Calculated properties

According to LDA, a neutral Si antisite on the Ge site in C3 Ge1 Si4 (P-43m) (32-atom simulation cell) has a density of states within about 0.4 eV of the Fermi level of 0.091 states/eV per atom.
According to r2SCAN+D3(BJ), a 2D form of ordered GaSe$_{0.5}$S$_{0.5}$ (P6$_{3}$mc) (number of layers: 1) has a theoretical band gap of 2.7 eV.
According to GGA-PBE, the (110) surface of NaH (Fm-3m) (5.1 Å film) has a surface energy of 0.5 J/m².
According to GGA-PBEsol, Mo1 Ta1 W1 (Fmm2) has a volume of 16 Å³ per atom.
According to SevenNet-0 (machine-learned potential), Co2ZrSi2 (I4/mmm) has a volume of 14 Å³ per atom.
According to GGA-PBE, the (001) facet of Cu (10.9 Å thick film) has a mean distance to the nearest neighbour of 2.554 Å, a distance between the film's outermost nuclei of 9.045 Å and a shortest distance between two atoms of 2.542 Å.
At the GGA-PBEsol level, the (110) facet of Ru2 V1 Y1 (P4/mmm) (4.4 Å thick film) shows a surface energy of 1.7 J/m².
At the LDA level, Se1 Te1 Ti1 (P3m1) shows a density of states within about 0.2 eV of the Fermi level of 0.431 states/eV per atom and a mean Fermi velocity of 3.821 10⁵ m/s.
When NiGe (Pnma) is measured, a = 5.4, b = 3.45, c = 5.85 Å (powder, X-ray diffraction, on the paper's own axes). According to GGA-PBEsol, orthorhombic NiGe (Pnma) has a lattice constant a of 5.323 Å, a lattice constant b of 3.427 Å, a lattice constant c of 5.741 Å, a density of 8.330 g/cm³, a mean distance to the nearest neighbour of 2.323 Å and a shortest distance between two atoms of 2.323 Å.
At the PBE+D2 level, PbO-type FeTe shows a magnetic moment of 1.1 μB per atom.
At the GGA-PBEsol level, a neutral O vacancy (site 3 of 4) in Sn3GeO8 (Pmmm) (24-atom cell, from the pure elements) shows a formation energy of 4.1 eV.
According to GGA-PBEsol, the (11-20) surface of Cd2AsCl (P3m1) (8.9 Å film) has an electron affinity of 4.5 eV.
According to PET-OMAD-S+D3(BJ) (machine-learned potential), S1 Se1 W1 (Cm) has a volume of 18 Å³ per atom.
According to GGA-PBEsol, Hf1 O8 Ti1 V2 (P1) has a density of states within about 0.4 eV of the Fermi level of 0.400 states/eV per atom, a spin polarisation near the Fermi level of 94.84 %, a largest spin moment on one atom of 1.065 μB and an energy of mixing from HfVO4 and TiVO4 in the Pc structure of 18.39 meV/atom.
According to MACE-MPA-0 (machine-learned potential), Ir2PdNiSi2Ge2 (Pm) has an energy of mixing from Ir2PdNiSi4 and Ir2PdNiGe4 in the Pm structure of 35.97 meV/atom.
At the PBE+D3 level, the (11-20) facet of wurtzite InSb (P6$_{3}$mc) (9.4 Å thick film) shows a surface energy of 0.4 J/m².
According to GGA-PBEsol, YScF6 (Fm-3m) has a shear modulus (Hill average) of 35.36 GPa, a Young's modulus (Hill average) of 93.40 GPa, a highest zone-centre vibration of the computed cell of 615.2 cm⁻¹, an energy of mixing from ScF3 and YF3 in the Pm-3m structure of -2.524 meV/atom and a Poisson's ratio (Hill average) of 0.321.
According to r²SCAN, Br1 P1 Zn2 (P3m1) has a theoretical gap between filled and empty levels of 0.265 eV.
According to GGA-PBE, the (11-20) surface of AuCuSnBi (P3m1) (6.7 Å film) has a mean distance to the nearest neighbour of 2.705 Å, a distance between the film's outermost nuclei of 4.718 Å and a shortest distance between two atoms of 2.636 Å.
According to SevenNet-0 (machine-learned potential), the (11-20) facet of ordered Mg$_{0.5}$Zn$_{0.5}$Se (R3m) (8.3 Å thick film) has a surface energy of 0.4 J/m².
According to r²SCAN, Ag2 Au3 Cu1 Sn2 (Pn-3m) has a density of states within about 0.4 eV of the Fermi level of 0.234 states/eV per atom.
According to HSE, TiGaCl6 (R3) has a theoretical band gap of 2.1 eV.
According to LDA, the (100) facet of Ag1 Al1 Li2 N2 (Pmn2$_{1}$) (8.0 Å thick film) (remark: doubtful: it includes the strain energy of another functional's geometry) has a surface energy of 1.1 J/m².
Experiment gives bulk Si3N4 (amorphous) a band gap of 5.0 eV (approximate value). At the HSE06@PBE level, the (0001) surface of beta-Si3N4 (P63/m) (5.9 Å film) shows a theoretical band gap of 3.6 eV.
At the GGA-PBE level, the (010) facet of O4 Ti1 W1 (Cmmm) (6.9 Å thick film) shows a work function of 5.1 eV.
At the GGA-PBEsol level, the (100) facet of orthorhombic ZnSiN$_{2}$ (Pna2$_{1}$) (5.2 Å thick film) shows a theoretical smallest direct gap of 2.501 eV.
According to GGA-PBE, a 2D form of As2 S2 Se1 has an energy of mixing from As2S3 and As2Se3 as such sheets of 5.122 meV/atom.
At the GGA-PBEsol level, CuPt-ordered InGaSb2 (R3m) shows a volume of 31 Å³ per atom.
At the GGA-PBEsol level, a (110) film of LiCl (about 7 Å thick, with Na for the outermost Li) shows a mean distance to the nearest neighbour of 2.543 Å, a height between the outermost atoms of 5.762 Å and a distance from a replaced site to the nearest atom of the rest of the film of 2.537 Å.
At the PBEsol+D3(BJ) level, a neutral Se vacancy defect (site 5 of 6) in Cd4 Mg1 Se6 Zn1 (Cm) (36 atoms per supercell, pure elements as reference) (remark: doubtful: it includes the strain energy of another functional's geometry) shows a formation energy of 2.9 eV.
At the GGA-PBE level, the (0001) facet of Ga1 P1 (R-3m) (19.3 Å thick film) shows a mean distance to the nearest neighbour of 2.329 Å, a distance between the film's outermost nuclei of 16.93 Å and a shortest distance between two atoms of 2.232 Å.
According to LDA, Pb substituting for In (next to 1 As and 3 P) in In3Al2P2As3 (Cm) (1 in 9) (remark: doubtful) has a net spin moment of the cell of 0.332 μB and a largest spin moment on one atom of 0.035 μB.